HSE06 hybrid DFT predicts that MgCd$_3$S$_4$ in R3m (biaxially strained by -4.5% in the (10-10) plane) has a calculated E$_g$ of 2.35 eV. HSE06 hybrid DFT predicts that SnHgS$_2$ in R3m has a calculated E$_g$ of 1.16 eV. PBEsol+DMFT gives WVGe$_2$Si$_2$ in Cm a calculated E$_g$ of 0.00 eV. HSEsol gives Co$_3$NiRu$_4$ in Im-3m (fixed Co$_3$NiMn$_4$ cell) a calculated E$_g$ of 0.00 eV. r2SCAN meta-GGA predicts that NbRh$_3$Cd$_2$ in P4/mmm has a calculated E$_g$ of 0.00 eV. HSE06 hybrid DFT predicts that Rb2HfBr6 in I4/m has a calculated E$_g$ of 4.39 eV. r2SCAN+D3(BJ) predicts that CaPbF$_6$ (calcium hexafluoroplumbate) in R-3 has a calculated E$_g$ of 4.51 eV. Experimentally, WP (Pnma) has a band gap of 0 eV (a metal, no gap). HSE06 hybrid DFT predicts that WP (tungsten phosphide) in I4$_1$md has a calculated E$_g$ of 0.00 eV. DFT-LDA predicts that KNaCa2Br6 in R3 (on the lattice of KNaSr2Br6) has a calculated E$_g$ of 4.42 eV. DD-r2SCANH predicts that Al$_3$PSb$_2$ in Imm2 (biaxially strained by +4.5% in the (001) plane, cell otherwise fixed) has a calculated E$_g$ of 1.56 eV. As measured, As2SSe2 (amorphous) has an optical gap of 1.62 eV (298 K, photon energy where absorption coefficient is about 8 cm-1, optical transmission). HSE06+D3(BJ) predicts that As$_2$SSe$_2$ in C2/m has a calculated E$_g$ of 1.12 eV. HSE06 hybrid DFT gives CsZnCdBO$_3$Cl$_2$ in R3 a calculated E$_g$ of 4.84 eV.